## InSbSe in Pm, monoclinic, scheme: MBD-FI, parts: layers
HSE06+MBD-FI (on r2SCAN+rVV10's structures) results
HSE06+MBD-FI exfoliation energy: 13.4 meV/Å²

## Cs6OBr4 in R-3c
r2SCAN+rVV10 results
net magnetic moment μ: 0.00 μB/atom

## La2O(CN2)2 in C2/c, monoclinic
r2SCAN meta-GGA results
calculated density: 4.96 g/cm3
E_compound − E_competing phases: -2 meV atom⁻¹
E_coh: 6.48 eV atom⁻¹

## MgZnSeS in P3m1, trigonal, Ge at the Se position
the study of a defect (r2SCAN, against HSE06's band edges) results
ΔEf of the defect at midgap under optimal growth conditions for its formation: 2.61 eV

## thallium gadolinium bromide (Tl3GdBr6) in C2, monoclinic
r2SCAN+rVV10 results
average volume per atom: 38.0 Å3/atom

## wurtzite aluminum arsenide in P63mc, hexagonal
HSE06 hybrid DFT results
calculated minimum vertical gap between the valence and conduction bands: 2.55 eV
observed: AlAs (zincblende, F-43m): smallest direct gap = 3.03 eV (300 K, excitonic gap, photoluminescence)

## Ni3Mo2O8(TeO3) in C2/m, monoclinic
r2SCAN+U results
average volume per atom: 12.1 Å3/atom
observed: volume = 12.08 Å³/atom (293 K, diffraction)

## Pd2PtCu intermetallic in Cmmm, orthorhombic, (0 1 0) surface
r2SCAN meta-GGA results
surface energy σ: 1.91 J/m^2

## Nb4Ru intermetallic in R-3m, rhombohedral, (02-21) surface
r2SCAN meta-GGA results
vacuum work function: 3.74 eV

## lutetium ruthenium boride (LuRu3B2) in P6/mmm, hexagonal
r2SCAN meta-GGA results
ΔEf: -0.51 eV atom⁻¹

## titanium niobium carbide (TiNb2C2) in C2/c, monoclinic
r2SCAN meta-GGA results
surface energy of the most stable facet and termination in the C-rich limit: 2.01 J/m^2
work function Φ for the most stable facet and termination at the C-rich limit: 3.84 eV

## Bi24PdAs7S48 in P1, triclinic
r2SCAN+rVV10 results
ΔEf: -0.33 eV atom⁻¹